Calculated properties

rock-salt NbN by PBEsol => average Fermi velocity 9.004 10⁵ m/s, Hill shear modulus 136.9 GPa, modulus of elasticity (Hill average) 361.7 GPa, C11 716.2 GPa, C12 146.4 GPa, C44 79.75 GPa [measured: shear modulus = 165 GPa (Voigt average of elastic constants measured by neutron scattering), Young's modulus = 400 GPa (sound velocity), C11 = 608 GPa (295 K, neutron scattering), C12 = 134 GPa (295 K, neutron scattering), C44 = 117 GPa (295 K, neutron scattering)]
CoPtSi2 (P4mm) by PBE => average Fermi velocity 3.471 10⁵ m/s
delafossite PtCoO2, under an applied pressure of 6 GPa by WC => average Fermi velocity 6.979 10⁵ m/s
tetragonal NiCu2 (No. 139), (001) plane strained biaxially by +1.6% by PBE => average Fermi velocity 4.412 10⁵ m/s, strain energy 1.982 meV/atom, mean in-plane normal stress in the tension-positive convention 1.595 GPa
cubic RuRhNiAl (No. 216) by PBEsol => average Fermi velocity 2.178 10⁵ m/s, spin polarization near the Fermi level -1.80 %, Hill shear modulus 92.18 GPa, modulus of elasticity (Hill average) 243.2 GPa, C11 275.9 GPa, C12 198.3 GPa
Heusler MnCo2Sb (Fm-3m) by PBE => average Fermi velocity 5.149 10⁵ m/s, maximum local spin moment 3.366 μ_B
NiAs-type MoN by r2SCAN (remark: doubtful) => average Fermi velocity 3.434 10⁵ m/s
tetragonal In2Al (No. 139) by optB88-vdW (remark: doubtful) => average Fermi velocity 9.970 10⁵ m/s
face-centered cubic Ag by PBEsol => average Fermi velocity 14.14 10⁵ m/s, Hill shear modulus 35.66 GPa, modulus of elasticity (Hill average) 97.29 GPa, C11 144.6 GPa, C12 106.7 GPa, C44 54.35 GPa [measured: shear modulus = 29 GPa (polycrystal, cast block, average over directions, torsion), Young's modulus = 75 GPa (293 K), C11 = 124 GPa (A1, single crystal, 298 K, adiabatic), C12 = 93 GPa (cubic, single crystal, 298 K, adiabatic), C44 = 46 GPa (cubic, single crystal, 298 K)]
Ni (Im-3m), at 4.5 GPa by PBEsol => average Fermi velocity 2.571 10⁵ m/s, maximum local spin moment 0.488 μ_B, relative enthalpy ΔH (vs. HCP) 74.82 meV/atom [measured: Ni (Fm-3m) at ambient pressure: ordered moment = 0.6 μB (for Ni, reduced to saturation at 0 K)]
hexagonal CdHgTe2 (No. 187), under an applied pressure of 1 GPa by RPBE => average Fermi velocity 2.984 10⁵ m/s
L12 LaPd3 by SCAN => average Fermi velocity 7.915 10⁵ m/s
CaCuOS (Pmmm) by revPBE => average Fermi velocity 5.916 10⁵ m/s
ZrSe (P63/mmc), on the lattice of ZrTe by PBEsol (remark: doubtful) => average Fermi velocity 3.231 10⁵ m/s
hexagonal close-packed Lu, under an applied pressure of 4 GPa by PBEsol (remark: doubtful) => average Fermi velocity 3.131 10⁵ m/s
cubic TiAl2 (No. 225) by PBEsol => average Fermi velocity 4.129 10⁵ m/s